Computed values

Task: estimate the PBE+D3(BJ) result for β-V2O5 (P21/m, no. 11) (remark: doubtful).
Answer: effective mass of electrons 1.05 m_0

Q: What does SCAN give for Heusler FeCo2Ge?
A: The largest local magnetic moment (spin contribution) is 3.079 μB.

Q: What does RPBE give for BaSrTiSnO6 (Pmm2, no. 25)?
A: The calculated Eg is 3.15 eV.

Q: What does DFT (LDA) give for MgCdZn4O6 (P3m1, no. 156)?
A: The lattice parameter a is 3.235 Å and the c lattice constant is 15.90 Å.

Task: estimate the DFT-PBE result for a (100) slab of HfSi (≈14-Å-thick layer).
Answer: work function φ 2.76 eV

Q: What does DFT-PBEsol give for NaLiTaNbO6 (R3, no. 146)?
A: The transverse acoustic velocity vT in polycrystalline form is 3.355 km/s and the Debye characteristic temperature from elastic data is 493.2 K.

Task: estimate the PBE+D3(BJ) result for a neutral Sb vacancy defect (Vac_Sb) (site 2 of 2) in Sb4As3Br3 (P-1, no. 2) (40-atom supercell).
Answer: near-Fermi-level density of states (DOS, window half-width ≈ 0.4 eV) 0.199 states/eV per atom

Task: estimate the LAK result for the (010) surface plane of Ta2O5 (Cmmm, no. 65) (13.1 Å thick film) (remark: doubtful: it includes the strain energy of another functional's geometry).
Answer: surface energy per unit area 0.80 J/m2

Q: What does GLLB-SC give for Sn2Ge2TeS5 (P21, no. 4)?
A: The effective mass of electrons is 0.96 m_0.

Q: What does SevenNet-l3i5 (machine-learned potential) give for Cd3HgTe3S (Cm, no. 8)?
A: The average volume per atom is 33.9 A^3/atom.

Task: estimate the r2SCAN+D3(BJ) result for an ultrathin sheet of portlandite CaH2O2 (1 monolayer) (remark: doubtful: it includes the strain energy of another functional's geometry).
Answer: formation energy per atom -1.97 eV per atom

Task: estimate the DFT-PBEsol result for ZnSiP2 (R3m, no. 160).
Answer: formation energy per atom -0.20 eV per atom
Measurements on ZnSiP2 (I-42d) find a formation enthalpy of -123.9 kJ/mol.

Q: What does HSE06+D3(BJ) give for the (110) surface of cubic KBH4 (F-43m) (11.9 Å film)?
A: The calculated Eg is 6.38 eV.

Task: estimate the PET-OMat-S (machine-learned potential) result for the (001) surface plane of Fe (Fm-3m, no. 225) (8.5 Å thick film).
Answer: surface energy per unit area 2.59 J/m2
Measurements on Fe (phase not stated) find a mean surface energy of 1.95 J/m² (solid-vapor surface).

Task: estimate the MACE-MPA-0 (machine-learned potential) result for the (010) surface of Ge2NPO (Cc) (12.4 Å film).
Answer: surface energy per unit area 0.70 J/m2

Q: What does PBE+D3 give for the (100) surface of AgO4I (I-42m) (7.8 Å film)?
A: The conduction band minimum below the vacuum level is 5.96 eV.

Q: What does DFT-PBEsol give for a neutral Ge vacancy defect (Vac_Ge) in a sheet of GeSSe (-1% in-plane biaxial strain, 36-atom supercell) (remark: doubtful)?
A: The total spin moment per cell is 0.245 μB and the largest local magnetic moment (spin contribution) is 0.008 μB.

Q: What does DFT-PBE give for the (10-10) surface plane of RuIr (P-3m1, no. 164) (4.7 Å thick film) (remark: doubtful: it includes the strain energy of another functional's geometry)?
A: The surface energy per unit area is 2.90 J/m2.

Q: What does DFT (LDA) give for an I-on-S substitution (I_S) (next to 3 In) in InGa3Se2S2 (P3m1, no. 156) (substituted fraction x = 1/8) (remark: doubtful: it includes the strain energy of another functional's geometry)?
A: The energy of substitution is 1.34 eV.

Task: estimate the MACE-MPA-0 (machine-learned potential) result for the (100) surface plane of orthorhombic Ni2Ge (5.2 Å thick film).
Answer: surface energy per unit area 1.28 J/m2

Task: estimate the DFT (LDA) result for a (100) slab of RuCo2 (thickness ≈ 9 Å, indexed as {10-12} in the underlying hexagonal cell, Al substituted for the outermost Co).
Answer: magnetic moment 0.30 μB per atom

Q: What does PBE0@PBE give for an ultrathin sheet of Sb2Te3?
A: The calculated Eg is 1.79 eV.

Q: What does DFT-PBEsol give for the (10-10) surface plane of hexagonal FeGe (11.3 Å thick film) (remark: doubtful)?
A: The magnetic moment is 0.74 μB per atom.

Task: estimate the DFT-r2SCAN result for the (0001) surface plane of hexagonal Gd2O3 (11.5 Å thick film).
Answer: magnetic moment 2.80 μB per atom

Task: estimate the GFN1-xTB (tight binding) result for InGa5P3As3 (Cm).
Answer: longitudinal wave speed cL in a polycrystal 4.873 km/s, transverse acoustic velocity vT in polycrystalline form 2.677 km/s and Debye characteristic temperature from elastic data 310.6 K

Q: What does DFT-PBEsol give for an ultrathin sheet of In2TeS?
A: The conduction band minimum below the vacuum level is 4.45 eV.

Q: What does optB88-vdW give for an ultrathin sheet of 3R-WS2 (R3m, no. 160) (1 monolayer) (remark: doubtful: it includes the strain energy of another functional's geometry)?
A: The formation energy per atom is -0.96 eV per atom.

Q: What does DFT-HSE06 give for the (11-20) surface of Ga3Al2P4As (R3m) (7.9 Å film)?
A: The calculated minimum vertical band gap is 2.297 eV.

Q: What does MACE-MPA-0+D3(BJ) (machine-learned potential) give for SeO3 (Pnma, no. 62)?
A: The average volume per atom is 10.4 A^3/atom.
As measured, SeO3 (P-421c) has a volume of 15.32 Å³/atom (diffraction).

Task: estimate the MS2 result for a (110) film of GaN (about 11 Å thick, with In for the outermost Ga).
Answer: E_vac − E_VBM 4.77 eV

Task: estimate the rVV10 result for a Cl-on-Se substitution (Cl_Se) in HfZrS2Se2 (P-3m1, no. 164) (substituted fraction x = 1/8) (remark: doubtful: it includes the strain energy of another functional's geometry).
Answer: energy of substitution -0.69 eV

Q: What does SevenNet-0 (machine-learned potential) give for the (0001) surface plane of Re (P63/mmc, no. 194) (6.7 Å thick film)?
A: The surface energy per unit area is 2.30 J/m2.